First-principles data

DFT (PBEsol) run on ScRhCuSi2 [I-4m2] finished: lowest zone-center optical phonon frequency (negative if imaginary) = 133.3 cm^-1, ab-plane electron-phonon resistivity at room temperature = 32.08 micro-ohm cm, phonon-induced electrical resistivity in the c direction at room temperature = 16.07 micro-ohm cm, electron-phonon coupling parameter = 0.426, mean free path le of conduction electrons at room temperature = 4.797 nm
DFT (PBEsol) run on AgAlTe₂ [No. 122], [110] axis strained uniaxially by -1.6% (remark: doubtful) finished: mean clamped-ion dielectric constant = 9.153, n_avg (long-wavelength limit, mean over directions) = 3.025
vdW-DF2 run on Ti₂W [No. 139], under biaxial strain of +3% in the (001) plane, other dimensions fixed finished: lowest zone-center optical phonon frequency (negative if imaginary) = 136.7 cm^-1
DFT-LDA run on Mn₂NiPt₉ [No. 164] (remark: doubtful: it includes the strain energy of another functional's geometry) finished: heat of formation = -0.15 eV per atom
DFT (PBEsol) run on LaScO₃ [No. 11] (remark: without LO-TO splitting) finished: ω_max(Γ) = 601 cm^-1
DFT (PBEsol) run on BaMgSe₂ [No. 59] finished: heat of formation = -1.64 eV per atom
PET-OMat-S (machine-learned potential) run on Mn3AsTe4 [I-42m] (remark: not the ground state) finished: C44 = 9.94 GPa, isotropic Poisson ratio (VRH) = 0.364, polycrystalline longitudinal elastic wave velocity vl = 3.122 km/s, transverse acoustic velocity vT in polycrystalline form = 1.444 km/s, θD from elastic constants = 152.4 K
r2SCAN meta-GGA run on anatase-type ZrO₂ [No. 141], biaxially strained by +1.2% in the (110) plane (remark: without LO-TO splitting) finished: ω_max(Γ) = 623 cm^-1; vs experiment: unstrained ZrO2 (monoclinic, P21/c): highest zone-centre phonon = 753 cm⁻¹ (powder, Raman spectroscopy)
HSE06 hybrid DFT run on L12 Ni₃In, [001] axis strained uniaxially by +2.4% finished: average volume per atom = 13.0 Å^3/atom
M06-HF run on AgInSnTeSe₃ [No. 1] finished: calculated band gap Eg = 6.23 eV
r2SCAN meta-GGA run on Rb₂SrCdAs₂ [No. 115] finished: calculated band gap Eg = 0.86 eV
MACE-MPA-0 (machine-learned potential) run on PtAu₃ [No. 123] finished: heat of formation = 0.03 eV per atom
rSCAN run on BaSrCu2 [P4/mmm], on the lattice of BaSrZn2 finished: electronic density of states near the Fermi level (within about 0.2 eV) = 0.838 states/eV per atom, mean magnitude of the group velocity on the Fermi surface = 4.396 10⁵ m/s
TPSSh run on SnSe₂ [No. 166], under 3 GPa finished: calculated Eg (direct) = 0.806 eV; vs experiment: SnSe2 (P-3m1) at ambient pressure: smallest direct gap = 1.62 eV (optical measurement)
GW (G₀W₀@HSE06) run on LiBiSSe [No. 160] finished: calculated Eg (direct) = 2.003 eV
r2SCAN meta-GGA run on MgCdHg₃O₅ [No. 1] finished: maximum zone-centre vibrational frequency of the computational cell = 611.3 cm^-1